According to PBE+D3, ZnSiPAs (space group P3m1) has a formation energy of -0.19 eV per atom.

According to LDA, CsCl-type OsSi has a formation energy of -0.39 eV per atom. Measurements on OsSi (P213) find a formation enthalpy of -65.2 kJ/mol (298 K).

According to PBE, ZnPtTaSc (space group P4mm, #99) has a formation energy of -0.45 eV per atom.

According to PBEsol, SmLaRh2Cu2 (space group Imm2) has a formation energy of -0.45 eV per atom.

At the PBE level, MgHgZn3S5 (space group R3m) shows a formation energy of -0.76 eV per atom.

According to PET-OMat-S (machine-learned potential), ScLuCsCAs (space group P4mm, #99) has a formation energy of -0.42 eV per atom.

According to PBE+U, VMoO5 (space group P4/n) has a formation energy of -2.20 eV per atom.

At the PBEsol level, HgCaAs (space group P63/mmc, #194) shows a formation energy of -0.57 eV per atom.

According to PBEsol, VTiO4 (space group Pnc2, #30) has a formation energy of -2.77 eV per atom.

According to r²SCAN, Sn2SrPbO6 (space group I-42m, #121) has a formation energy of -2.03 eV per atom.

At the WC level, ZrHfO4 (space group I41/a, #88) (remark: doubtful: it includes the strain energy of another functional's geometry) shows a formation energy of -3.52 eV per atom.

At the WC level, CsCl-type PbTe shows a formation energy of -0.18 eV per atom. Experimentally, PbTe (Fm-3m) has a formation enthalpy of -70.71 kJ/mol.

According to rev-vdW-DF2, TiMoSTe3 (space group P3m1) has a formation energy of -0.63 eV per atom.

According to LDA, InSeBr (space group Pnma, #62) (remark: doubtful: it includes the strain energy of another functional's geometry) has a formation energy of -0.70 eV per atom.

At the LDA level, Rb2TeCl3Br3 (space group R3m, #160) (remark: doubtful: it includes the strain energy of another functional's geometry) shows a formation energy of -1.39 eV per atom.

At the MS2 level, TaC (space group R3m, #160) (remark: doubtful: it includes the strain energy of another functional's geometry) shows a formation energy of 0.37 eV per atom. In experiments on TaC (Fm-3m), the formation enthalpy is -144.63 kJ/mol (298 K).

At the r²SCAN+rVV10 level, YAl2Si2 (space group P-3m1) (remark: doubtful: it includes the strain energy of another functional's geometry) shows a formation energy of -0.43 eV per atom.

At the r²SCAN level, WSiC2 (space group P-4m2) shows a formation energy of 0.42 eV per atom.

According to LAK, Sn5CdO6 (space group Cm, #8) (remark: doubtful: it includes the strain energy of another functional's geometry) has a formation energy of -1.41 eV per atom.

At the PET-OMat-S (machine-learned potential) level, Cr2Cl3I3 (space group Amm2, #38) (remark: doubtful: it includes the strain energy of another functional's geometry) shows a formation energy of -0.90 eV per atom.

According to MACE-MPA-0 (machine-learned potential), SnNi4Ce (space group Cmmm, #65) has a formation energy of -0.37 eV per atom.

At the PET-OMAD-S (machine-learned potential) level, Ga3In2Sb2As3 (space group Imm2, #44) shows a formation energy of -0.17 eV per atom.

At the PBE level, Ni2Co3Si10 (space group C2/m, #12) shows a formation energy of -0.45 eV per atom.

At the PET-OMat-S (machine-learned potential) level, Pd4Y3 (space group R-3, #148) shows a formation energy of -0.92 eV per atom. Experiment gives Pd4Y3 (R-3) a formation enthalpy of -650 kJ/mol (give or take 0.038, by direct-synthesis calorimetry).

At the SevenNet-0 (machine-learned potential) level, InMnNi2 (space group Pm-3m, #221) shows a formation energy of -0.09 eV per atom. When InMnNi2 (Fm-3m) is measured, the formation enthalpy is -97.99 kJ/mol, or -0.2539 eV/atom (298 K, direct reaction calorimetry).

At the r²SCAN+D4 level, KLaNBr (space group R3m) (remark: doubtful: it includes the strain energy of another functional's geometry) shows a formation energy of -1.66 eV per atom.

At the SevenNet-l3i5+D3(BJ) (machine-learned potential) level, NbScSr2O6 (space group C2/c, #15) shows a formation energy of -3.17 eV per atom.

At the LDA level, PbSnO3 (space group Amm2, #38) shows a formation energy of -1.74 eV per atom.

According to SCAN, ZrHfBa2O6 (space group P4/mmm, #123) (remark: doubtful: it includes the strain energy of another functional's geometry) has a formation energy of -3.70 eV per atom.

At the PBE level, Fe2Ta (space group P63/mmc) shows a formation energy of -0.20 eV per atom. Measurements on it find a formation enthalpy of -57.8 kJ/mol.

At the PBEsol level, GaInNAs (space group Cm, #8) shows a formation energy of -0.03 eV per atom.

According to r²SCAN+rVV10, NbTiSiGe (space group Pmmm, #47) (remark: doubtful: it includes the strain energy of another functional's geometry) has a formation energy of -0.41 eV per atom.